First-principles data

When Na2TlNbO4 in I-42m (-3% biaxial strain in the (001) plane, other dimensions held) is calculated with r2SCAN, the elastic strain energy is 13.30 meV per atom and the average in-plane stress (σ_xx + σ_yy)/2 (tensile > 0) is -4.689 GPa. When NiPt₃ in Pmmm (using the NiCu₃ cell parameters) is calculated with PBEsol (remark: without LO-TO splitting), the highest Γ-point phonon frequency is 366 1/cm. When bcc tantalum ((111) biaxial strain, ε = -0.5%) is calculated with PET-OMAD-S (machine-learned potential), the volume is 18 Å³/atom. In the lab, unstrained Ta (Im-3m) shows a volume of 18.01 Å³/atom (diffraction). We ran PBEsol+DMFT on B₂HfRu₂ in I4/mmm (at 12 gigapascals) and found that its largest long-lived d-shell local moment in the paramagnetic state is 0.089 μB, its largest instantaneous d-electron local moment is 1.512 μB and its quasiparticle mass enhancement is 1.103. We ran r2SCAN+SOC on BaNbO₆Ta in Cm (uniaxial strain ∥ [001]: -0.75%) and found that its elastic strain energy is 0.363 meV per atom and its σ (uniaxial, tension positive) is -0.999 GPa. When AuMo₂Pt in Cmmm is calculated with OFR2, the volume is 15 Å³/atom. We ran HISS on HgSeTe₂Zn₂ in Imm2 (uniaxial [010] strain of +1%, laterally clamped) and found that its calculated smallest direct gap is 1.383 eV, its elastic strain energy is 0.792 meV per atom and its σ (uniaxial, tension positive) is 0.888 GPa. When CrSi2-type tantalum digermanide (at 15 gigapascals) is calculated with r2SCAN, the volume is 15 Å³/atom. When TaGe2 (P6222) at ambient pressure is measured, the volume is 15.79 Å³/atom (diffraction). We ran r2SCAN on BaNiSn₃ in I4mm ((001) biaxial strain, ε = +2%) and found that its unit-cell edge length a is 4.927 Å, its lattice constant c is 10.82 Å, its ρ is 6.983 g/cc, its mean nearest-neighbour (NN) spacing is 2.791 Å, its minimum first-shell distance around Ni is 2.551 Å and its maximum first-shell Ni–neighbour separation r_max is 2.638 Å. As measured, unstrained BaNiSn3 (I4mm) has a = 4.82 Å (single crystal, single-crystal X-ray diffraction). We ran DD-RSH-CAM on MgTe₂Zn in P-4m2 ((100) biaxial strain, ε = +1%) and found that its calculated smallest direct gap is 2.648 eV. We ran r2SCAN on AlGa₂LaO₆ in R-3 and found that its m_e* is 0.44 mₑ. When HgP₂ in Pna2₁ (uniaxial strain ∥ [001]: -1.5%) is calculated with HSE06, the calculated smallest direct gap is 2.078 eV. We ran HSEsol on CoHfRuZn in F-43m and found that its electronic DOS in a window of about ±0.2 eV centered on the Fermi energy is 0.527 states/eV per atom, its average electron speed at the Fermi level is 5.381 10⁵ m/s, its Hill-averaged shear modulus G_H is 76.17 GPa, its polycrystalline Young's modulus (Hill) is 202.6 GPa, its elastic constant C11 is 287.3 GPa and its elastic constant C12 is 154.7 GPa. We ran MACE-MPA-0 (machine-learned potential) on Ga₂Ru in Fddd ((001) biaxial strain, ε = +1.5%) and found that its elastic strain energy is 4.763 meV per atom and its average in-plane stress (σ_xx + σ_yy)/2 (tensile > 0) is 3.433 GPa. We ran BEEF-vdW on Mg₇O₈Sr in P3m1 and found that its formation energy from the elements is -2.7 eV per atom. When TiNb5 in Cmmm (at 10 GPa) is calculated with PBEsol, the electronic DOS in a window of about ±0.2 eV centered on the Fermi energy is 1.468 states/eV per atom. We ran HSE06 on BeCdSSe in Pmn2₁ ((001) biaxial strain, ε = +1.6%) and found that its calculated smallest direct gap is 2.944 eV. When fluorite-type PtSn2 in Fm-3m is calculated with r2SCAN+rVV10, the formation energy from the elements is -0.5 eV per atom. We ran rVV10 on Mo₂SSe₂Te₃W in Cm ((001) biaxial strain, ε = +3%) and found that its elastic strain energy is 20.43 meV per atom and its average in-plane stress (σ_xx + σ_yy)/2 (tensile > 0) is 4.400 GPa. We ran MS-PBEl on AgBaPdSr in F-43m and found that its electronic DOS in a window of about ±0.2 eV centered on the Fermi energy is 0.577 states/eV per atom and its average electron speed at the Fermi level is 5.398 10⁵ m/s. When Au₂LaZn₂ in I4/mmm is calculated with HSE06, the volume is 21 Å³/atom. We ran PBEsol+D3(BJ) on CdMg₂S₄Zn in I-4 and found that its m_e* is 0.21 mₑ. We ran HSE06 on BaPb₃Te₄ in Cmmm and found that its calculated E_g is 1.5 eV. When AlCuHg₂S₄ in I-42m is calculated with r2SCAN+SOC, the m_e* is 0.12 mₑ. When AgSbSe in Pnma is calculated with PBEsol, the bulk modulus B is 46 GPa. We ran HSE06 on NaLaVO4 in P4/nmm (-1.5% uniaxial strain along [001]) (remark: not the ground state) and found that its volume is 13 Å³/atom. We ran PBEsol on In4Ni4Bi3Sb in P-43m and found that its v_L (polycrystal) is 3.582 km s⁻¹, its aggregate shear-wave velocity V_S is 1.694 km s⁻¹ and its elastic-constant Debye temperature T_D is 205.9 K. When CoInMn₂ in F-43m is calculated with HSE06 (remark: not the ground state), the net magnetization is 2.6 μ_B/atom. When it is measured, the saturation moment per atom is 0.475 μB (polycrystal, 5 K, SQUID). When CSeY₂ in P6₃/mmc is calculated with HSE06, the lowest Γ-point phonon frequency excluding acoustic modes (imaginary reported as negative) is 67.82 1/cm. When AlAsGaN in P3m1 is calculated with r2SCAN+D3(BJ)-ATM, the electronic DOS in a window of about ±0.2 eV centered on the Fermi energy is 0.113 states/eV per atom, the free-carrier plasma energy averaged over all directions is 2.265 eV, the ħω_p,ab is 2.453 eV, the intraband plasma frequency ω_p (E ∥ c) is 1.833 eV, the mean ρ_0 × λ over crystal directions is 51.71 10⁻¹⁶ Ω m² and the in-plane ρλ product is 41.41 10⁻¹⁶ Ω m². When AlTi₂ in Cmcm is calculated with optB86b-vdW (remark: doubtful: it includes the strain energy of another functional's geometry), the formation energy from the elements is -0.3 eV per atom. When Pt₂Si₂Yb in I4/mmm is calculated with N12, the lowest Γ-point phonon frequency excluding acoustic modes (imaginary reported as negative) is 66.81 1/cm.